Computed values

In the lab, V2O5 (Pmmn) shows a volume of 12.65 Å³/atom (diffraction). r2SCAN+rVV10 predicts that V2O5 (space group P21/c) has an average volume per atom of 11 Å^3/atom.

As measured, RbF (Fm-3m) has a volume of 22.43 Å³/atom (diffraction). r2SCAN predicts that B2 RbF has an average volume per atom of 19 Å^3/atom.

r2SCAN predicts that Sc₂Mn₃Si (space group P6₃/mmc) has an average volume per atom of 16 Å^3/atom.

Experiment gives LiFeP2O7 (P21) a volume of 11.51 Å³/atom (diffraction). r2SCAN+U gives LiFeP₂O₇ (space group P1̄) an average volume per atom of 11 Å^3/atom.